* Cu2CdSiS4 in No. 31, Sb incorporated on the Cd sublattice, 1 of 4 replaced: DD-r2SCANH computed widest gap near the Fermi level 1.389 eV, computed gap between filled and empty levels 1.389 eV, net spin moment of the cell 1 μB, largest spin moment on one atom 0.311 μB; vs observed: undoped Cu2CdSiS4 (wurtz-stannite, Pmn21): band gap 2.45 eV (300 K, indirect)
* cadmium indium oxide in No. 141: hybrid DFT (HSE06) computed widest gap near the Fermi level 2.550 eV, computed gap between filled and empty levels 2.550 eV
* Ga4Al3P7 (gallium aluminum phosphide) in No. 146, O incorporated on the P sublattice (site 3 of 3), 1 of 21 replaced: DFT (LDA) computed widest gap near the Fermi level 0.748 eV, computed gap between filled and empty levels 0.000 eV
* hexagonal zinc telluride in No. 186: hybrid DFT (HSE06) computed widest gap near the Fermi level 2.243 eV, computed gap between filled and empty levels 2.243 eV; vs observed: ZnTe (P63mc): band gap 2.3 eV (nanostructure, micro-photoluminescence of single nanowires at room temperature)
* zinc aluminate spinel in No. 227, Pb incorporated on the Zn sublattice, 1 of 4 replaced: hybrid DFT (HSE06) computed widest gap near the Fermi level 3.011 eV, computed gap between filled and empty levels 3.011 eV
* β-lutetium disilicate, S incorporated on the O sublattice (site 3 of 3), 1 of 28 replaced: DD-r2SCANH computed widest gap near the Fermi level 6.985 eV, computed gap between filled and empty levels 6.985 eV; vs observed: undoped Lu2Si2O7 (C2/m): optical gap 7.15 eV (10 K, exciton peak in synchrotron VUV luminescence excitation)
* Zn3In2Ge3N8 in No. 6, As incorporated on the N sublattice (site 2 of 8), 1 of 16 replaced: GW (G0W0 from r2SCAN) computed widest gap near the Fermi level 1.065 eV, computed gap between filled and empty levels 1.065 eV
* Li2O in Fm-3m, Hg substituting for Li, 1 in 32: DFT-PBEsol computed widest gap near the Fermi level 2.137 eV, computed gap between filled and empty levels 0.335 eV; vs observed: undoped Li2O (Fm-3m): band gap 8.0 eV
* Cd4Hg3Te7 in P1, neutral Cd-on-Hg antisite (site 3 of 3), 28-atom cell: hybrid DFT (HSE06) computed widest gap near the Fermi level 0.867 eV, computed gap between filled and empty levels 0.867 eV
* karrooite (MgTi2O5) in Cmcm, Ga substituting for Mg, 25% Ga: hybrid DFT (HSE06) computed widest gap near the Fermi level 3.950 eV, computed gap between filled and empty levels 0.000 eV, net spin moment of the cell 0.991 μB, largest spin moment on one atom 0.169 μB; vs observed: undoped MgTi2O5 (Cmcm): band gap 3.6 eV (298 K)
* Tl2CdMnF6 (thallium cadmium manganese fluoride) in No. 225, neutral Mn-on-Tl antisite, supercell of 30 atoms: DD-RSH-CAM computed widest gap near the Fermi level 4.114 eV, computed gap between filled and empty levels 0.000 eV, net spin moment of the cell 19 μB, largest spin moment on one atom 4.724 μB
* Mg2AgF5 in Cmcm, neutral F vacancy (site 3 of 3), 48-atom cell: GW (G0W0 from r2SCAN) (remark: doubtful) computed widest gap near the Fermi level 2.219 eV
* Bi2Si3O9 in No. 176, Rh incorporated on the Bi sublattice, 1 of 4 replaced: hybrid DFT (HSE06) computed widest gap near the Fermi level 3.565 eV, computed gap between filled and empty levels 3.565 eV
* H-type lanthanum pyrosilicate in No. 2, neutral La vacancy (site 1 of 4), supercell of 44 atoms: DD-r2SCANH computed widest gap near the Fermi level 4.140 eV, computed gap between filled and empty levels 1.702 eV, net spin moment of the cell 3 μB, largest spin moment on one atom 0.718 μB
* nickel(II) perrhenate in No. 164, neutral O vacancy (1-fold site), supercell of 33 atoms: hybrid DFT (HSE06) computed widest gap near the Fermi level 3.314 eV, computed gap between filled and empty levels 3.314 eV, net spin moment of the cell 6 μB, largest spin moment on one atom 1.759 μB
* AgHgSI in No. 51, Br incorporated on the I sublattice (6-fold site), 1 of 8 replaced: hybrid DFT (HSE06) computed widest gap near the Fermi level 2.289 eV, computed gap between filled and empty levels 2.289 eV
* Sr2H2BrI in No. 99, Se incorporated on the I sublattice, 1 of 8 replaced: GW (G0W0 from r2SCAN) computed widest gap near the Fermi level 3.141 eV, computed gap between filled and empty levels 2.168 eV
* MgCdSi2P4 in No. 82: DFT (r2SCAN) computed widest gap near the Fermi level 1.734 eV, computed gap between filled and empty levels 1.734 eV
* Hf2N2O in No. 12, C incorporated on the N sublattice (next to 4 Hf and 1 N), dopant: C, 8.33%: HSE06@PBE (remark: doubtful) computed widest gap near the Fermi level 1.279 eV
* SrGe2 in Pnma: TPSSh computed widest gap near the Fermi level 0.825 eV, computed gap between filled and empty levels 0.825 eV
* Ba3W2O9 (barium tungsten oxide) in No. 167, Hf incorporated on the Ba sublattice, 1 of 6 replaced: hybrid DFT (HSE06) computed widest gap near the Fermi level 2.885 eV, computed gap between filled and empty levels 1.873 eV
* chalcopyrite magnesium silicon diphosphide, Sb incorporated on the P sublattice, 1 of 32 replaced: hybrid DFT (HSE06) computed widest gap near the Fermi level 1.849 eV, computed gap between filled and empty levels 1.849 eV; vs observed: undoped MgSiP2 (chalcopyrite, I-42d): band gap 2.03 eV (298 K, pseudodirect, E perpendicular to c, photoconductivity)
* CuHg2AlSe4 (copper mercury aluminum selenide) in No. 82: revPBE0+SOC computed widest gap near the Fermi level 1.462 eV, computed gap between filled and empty levels 1.462 eV
* Ga5AlAs6 (gallium aluminum arsenide) in No. 157, neutral Ga vacancy (site 1 of 2), supercell of 36 atoms: SOGGA computed widest gap near the Fermi level 0.514 eV, computed gap between filled and empty levels 0.000 eV
* Al7P5As2 in No. 160, Ge incorporated on the As sublattice (site 1 of 2), 1 of 8 replaced: optB88-vdW (remark: doubtful: the moment doesn't fit the electron count, so bands are partly filled on this k-mesh) computed widest gap near the Fermi level 0.731 eV, computed gap between filled and empty levels 0.000 eV
* SnSi4 (tin silicide) in No. 8, neutral Si-on-Sn antisite, supercell of 30 atoms: hybrid DFT (HSE06) computed widest gap near the Fermi level 0.725 eV, computed gap between filled and empty levels 0.725 eV
* Ga3P2As in No. 186: DFT (r2SCAN) computed widest gap near the Fermi level 1.360 eV, computed gap between filled and empty levels 1.360 eV
* GeSi11 in R3: DD-RSH-CAM computed widest gap near the Fermi level 0.883 eV, computed gap between filled and empty levels 0.883 eV
* InGaAlAs3 (indium gallium aluminum arsenide) in No. 156: M06-2X computed widest gap near the Fermi level 3.602 eV, computed gap between filled and empty levels 3.602 eV
* K3YCl6 (potassium yttrium chloride) in No. 148: r2SCAN+D3(BJ)-ATM computed widest gap near the Fermi level 6.003 eV, computed gap between filled and empty levels 6.003 eV
* ScAgZrSe4 (scandium silver zirconium selenide) in No. 74: mTASK computed widest gap near the Fermi level 1.058 eV, computed gap between filled and empty levels 1.058 eV
* MgMn2O4 in Fddd: optB88-vdW+U computed widest gap near the Fermi level 1.769 eV, computed gap between filled and empty levels 1.769 eV